Calculated properties

compound, space group, case, theory, remark, computed lowest direct bandgap [eV], experiment
scacchite (MnCl2), R-3m, -, HSEsol, -, 5.05, -
wurtzite AlN, -, -, r2SCAN+rVV10, -, 4.87, "band gap = 6.28 eV (wurtzite, 300 K)"
Pd(IO3)2, Pbca, lattice parameters and atomic positions from r2SCAN+rVV10, an optimally tuned hybrid with spin-orbit coupling, -, 3.52, -
antifluorite Mg2Sn, -, -, r2SCANh, -, 2.42, smallest direct gap = 1.2 eV
Zn3P2S8, P-4n2, geometry optimized with r2SCAN, G0W0@HSE06, -, 4.38, band gap = 3.12 eV (optical)
zinc-blende ZnSe, -, geometry optimized with r2SCAN, mTASK, -, 2.92, "band gap = 2.58 eV (298 K, direct)"
pyrophanite (MnTiO3), -, based on the r²SCAN + U crystal structure, G0W0@r2SCAN, -, 3.36, -
NbF5 (niobium fluoride), C2/m, -, HSE, it relaxed far from the starting structure, 7.19, -
rhombohedral Cs4PbBr6, -, lattice parameters and atomic positions from r2SCAN+rVV10, DD-r2SCANH with spin-orbit coupling, -, 5.35, optical gap = 3.9 eV (Pb2+ A-band transition energy)
wolframite-type MgWO4, P2/c, -, PBE0, -, 5.80, "optical gap = 4.17 eV (at an unstated temperature, by ultraviolet–visible spectroscopy, on a sample made by solid-state reaction)"
PbBiO2Cl, Cmcm, geometry optimized with r2SCAN, an optimally tuned hybrid with spin-orbit coupling, -, 3.18, "optical gap = 2.45 eV (at an unstated temperature, by diffuse reflectance, on a powder)"
TlBiS2 (thallium bismuth sulfide), R-3m, lattice parameters and atomic positions from r2SCAN+rVV10, QSGW with the vertex, -, 0.97, band gap = 0.4 eV
EuCdGeS4, Ama2, geometry optimized with r2SCAN, CAM-B3LYP, -, 5.17, band gap = 2.5 eV
K3Ta2AsSe11, Cc, -, "HSE06, corrected for spin-orbit coupling", -, 2.06, -
Tl2CdSnSe4 (thallium cadmium tin selenide), I-42m, -, "HSE06, corrected for spin-orbit coupling", -, 1.07, band gap = 1.39 eV (optical)
BiCdO2Cl, P2_1/m, lattice parameters and atomic positions from r2SCAN+rVV10, mBJ, -, 4.34, -
AuTeI, P2_1/c, lattice parameters and atomic positions from r2SCAN+rVV10, G0W0@PBE, -, 1.45, "optical gap = 0.9 eV (approximate value, spectral reflectance)"
epsilon-FeSi, P213, -, r2SCAN0, -, 1.01, "smallest direct gap = 0.07 eV (cubic FeSi (B20), single crystal, 7 K, spectroscopic ellipsometry)"
Li2SO4·H2O, P21, on the r2SCAN structure, DD-r2SCANH, -, 10.74, -
Cs3Bi2I6Cl3, P-3m1, lattice parameters and atomic positions from r2SCAN+rVV10, r2SCANh, -, 2.79, band gap = 2.07 eV
AlOCl, Pmmn, -, B3LYP, it relaxed far from the starting structure, 7.75, -
enargite-type Cu3PS4, -, -, revPBE+D3, -, 1.30, -
spinel CdIn2O4, Fd-3m, -, PBE+D3, -, 1.06, -
akermanite Ca2MgSi2O7, -, -, HSE06+D3, -, 6.89, -